First-principles data

Within r²SCAN, PdSn4 (space group Ccce) is found to have an atomic volume of 24 Å³ per atom. In experiments on it, the volume is 23.55 Å³/atom (diffraction).